Simulation summary

crystal  space group  case  method  remark  result  measured
TaSbO5  Amm2  W substituting for Sb, 1 in 4  PBE  -  calculated widest gap near the Fermi level 1.348 eV; calculated gap between filled and empty levels 0.000 eV  -
tetragonal KLiTe  P4/nmm, no. 129  point defect Co_Li, under +1.5% of biaxial strain in the (001) plane, 12.5% Co  WC  -  calculated widest gap near the Fermi level 0.638 eV; calculated gap between filled and empty levels 0.000 eV  -
Na2LiGaAs2  Cmce  Sn substituting for As (site 1 of 2), 1 in 8  BLYP+D3  doubtful: the moment doesn't fit the electron count, so bands are partly filled on this k-mesh  calculated widest gap near the Fermi level 0.405 eV; calculated gap between filled and empty levels 0.000 eV  -
SmSI-type hafnium chloronitride  -  under +1.6% of biaxial strain in the (0001) plane (on the ordered crystal's own axes)  HSE06@PBE  -  calculated widest gap near the Fermi level 3.362 eV; calculated gap between filled and empty levels 3.362 eV  unstrained HfNCl (β, R-3m): band gap = 3.5 eV (indirect, approximate)
rutile-type zinc(II) fluoride  -  -  HSE06@PBE  -  calculated widest gap near the Fermi level 6.092 eV; calculated gap between filled and empty levels 6.092 eV  band gap = 7.0 eV
AlGa3P4  P-43m  -  WC  -  calculated widest gap near the Fermi level 1.488 eV; calculated gap between filled and empty levels 1.488 eV  -
trigonal GaAl2As3  P3m1, no. 156  neutral point defect Vac_As (next to 3 Al and 1 Ga), 24-atom cell  HSEsol  doubtful  calculated widest gap near the Fermi level 0.646 eV; net spin moment of the cell 0.500 μB; largest spin moment on one atom 0.037 μB  -
quartz-type beryllium difluoride  P3121, no. 152  -  WC  -  calculated widest gap near the Fermi level 8.253 eV; calculated gap between filled and empty levels 8.253 eV  -
SnGeC2  P3m1  -  PBEsol  -  calculated widest gap near the Fermi level 1.318 eV; calculated gap between filled and empty levels 1.318 eV  -
rhombohedral Li2ZrTeO6  R3, no. 146  -  HSE06@PBE  -  calculated widest gap near the Fermi level 4.960 eV; calculated gap between filled and empty levels 4.960 eV  band gap = 4.08 eV
zircon-type ZrSiO4  -  neutral point defect Vac_O, 36-atom cell  HSE06@PBE  -  calculated widest gap near the Fermi level 4.019 eV; calculated gap between filled and empty levels 4.019 eV  undoped ZrSiO4 (I41/amd): band gap = 7.1 eV (estimate from synchrotron-excited luminescence spectra)
trigonal GaAlB2N4  P3m1, no. 156  point defect O_N (next to 1 B), 1 in 16  r2SCAN  -  calculated widest gap near the Fermi level 2.302 eV; calculated gap between filled and empty levels 0.000 eV  -
Mo2S3Se  P3m1  -  SCAN  -  calculated widest gap near the Fermi level 0.812 eV; calculated gap between filled and empty levels 0.812 eV  Mo2S3Se (alloy, P63/mmc): optical gap = 1.79 eV (1 layer, photoluminescence)
monoclinic SnGe2SiO8  C2, no. 5  point defect Ga_Ge, 1 in 4  PBE  -  calculated widest gap near the Fermi level 2.306 eV; calculated gap between filled and empty levels 0.294 eV  -
rhombohedral SnBiSbSe4  R3m, no. 160  neutral point defect Vac_Sb, 28-atom cell  rev-vdW-DF2  -  calculated widest gap near the Fermi level 0.230 eV; calculated gap between filled and empty levels 0.000 eV  -
rhombohedral InGaAsSb  R3m, no. 160  neutral point defect As_In, 28-atom cell  LAK  -  calculated widest gap near the Fermi level 0.434 eV; calculated gap between filled and empty levels 0.434 eV  -